Ti₂RuSeS₂ (C2, #5) by DFT (PBEsol) => volume 15.0 Å³ per atom
Ga2ScB3P6 (P3m1) by DFT (PBE) => volume 16.5 Å³ per atom
Ti₂InC (P6₃/mmc, #194) by PET-MAD-S 1.6 (machine-learned potential) => volume 15.0 Å³ per atom
CrB-type ZrNi, -1.6% biaxial strain in the (001) plane by DFT (r2SCAN) => volume 16.3 Å³ per atom; vs experiment: unstrained ZrNi (Cmcm): volume = 16.65 Å³/atom (diffraction)
tetragonal silicon disulfide by PBEsol+D3 => volume 20.8 Å³ per atom; vs experiment: volume = 21.34 Å³/atom (diffraction)
NaMn2InS4 (I-42m) by optB88-vdW => volume 23.7 Å³ per atom
cubic perovskite bismuth ferrite by DFT (PBE) => volume 11.4 Å³ per atom; vs experiment: BiFeO3 (R3c): volume = 12.46 Å³/atom (298 K, diffraction)
beta-Ge3N4 (P63/m), +2.4% uniaxial strain along [0001] by DFT (PBE) => volume 12.9 Å³ per atom
CdZnAsI (R3m, #160), -2% biaxial strain in the (0001) plane by PET-OMAD-S (machine-learned potential) => volume 29.6 Å³ per atom
RuCo2PdSi8 (P2/m) by MACE-MPA-0 (machine-learned potential) => volume 14.3 Å³ per atom
Ti₅Ga₄ (P6₃/mcm, #193), -0.8% biaxial strain in the (0001) plane by PET-MAD-S 1.6 (machine-learned potential) => volume 15.7 Å³ per atom; vs experiment: unstrained Ti5Ga4 (P63/mcm): volume = 16.21 Å³/atom (diffraction)
PbTiO2S (Amm2), at 4 GPa by revTPSS => volume 15.0 Å³ per atom
sodium niobate (R3m, #160) by SCAN => volume 12.7 Å³ per atom; vs experiment: NaNbO3 (Pbcm): volume = 11.88 Å³/atom (diffraction)
RbYOSe (Pmm2) by MACE-MPA-0 (machine-learned potential) (remark: doubtful: it relaxed to a cell whose proportions differ from the given one's by over 8%) => volume 30.5 Å³ per atom
SiHfO₄ (Cmmm, #65) by PET-MAD-S 1.6 (machine-learned potential) => volume 10.1 Å³ per atom; vs experiment: SiHfO4 (I41/amd): volume = 10.73 Å³/atom (diffraction)
niobium carbide (P6₃/mmc, #194) by PET-MAD-S 1.6 (machine-learned potential) => volume 11.4 Å³ per atom; vs experiment: NbC (Fm-3m): volume = 11.16 Å³/atom (diffraction)
ordered IrSi₀.₂₅Ge₀.₇₅ (Cm, #8) by DFT (PBEsol) => volume 15.7 Å³ per atom
SrAgAs (P6₃/mmc, #194) by MACE-MPA-0 (machine-learned potential) => volume 25.5 Å³ per atom; vs experiment: volume = 24.55 Å³/atom (diffraction)
SrNi₂Ge₂ (I4/mmm, #139) by DFT (PBE) => volume 18.3 Å³ per atom
CdZn₃S₂Se₂ (P3m1, #156), at 6 GPa by DFT (PBE) => volume 21.3 Å³ per atom
LaY (P6̄m2, #187), +2.4% biaxial strain in the (0001) plane by SCAN => volume 36.4 Å³ per atom
Ca₃Zr₃Sn₂C₂ (P4̄m2, #115) by PET-MAD-S 1.6 (machine-learned potential) => volume 21.1 Å³ per atom
ZrTi₂GeO₈ (P2, #3), +3% uniaxial strain along [010] by DFT-LDA => volume 11.6 Å³ per atom
Mg₅ZnP₂BiAs (Amm2, #38) by PET-MAD-S 1.6 (machine-learned potential) => volume 24.0 Å³ per atom
Rb₃CrF₆ (I4/mmm, #139) by PBE+U => volume 19.8 Å³ per atom
ordered RuGe₀.₂₅Si₀.₇₅ (R3, #146), +4.5% biaxial strain in the (11-20) plane by DFT (PBE) => volume 14.4 Å³ per atom
15R-silicon carbide (R3m, #160), +1% uniaxial strain along [0001] by PET-OMAD-S (machine-learned potential) => volume 10.4 Å³ per atom; vs experiment: unstrained SiC (P3m1): volume = 10.34 Å³/atom (diffraction)
AuAgO8Br2 (R3m), at 3 GPa by MACE-MPA-0+D3(BJ) (machine-learned potential) => volume 17.5 Å³ per atom
calcite-type cadmium carbonate by DFT-LDA => volume 11.1 Å³ per atom; vs experiment: volume = 11.39 Å³/atom (diffraction)
MoSi2-type Au2Al (I4/mmm) by DFT (r2SCAN) => volume 16.4 Å³ per atom
vanadium (Im3̄m, #229) by DFT (PBEsol) => volume 13.0 Å³ per atom; vs experiment: volume = 13.82 Å³/atom (diffraction)
CoNiCuAl₃ (P3m1, #156) by EAM (force field) => volume 13.3 Å³ per atom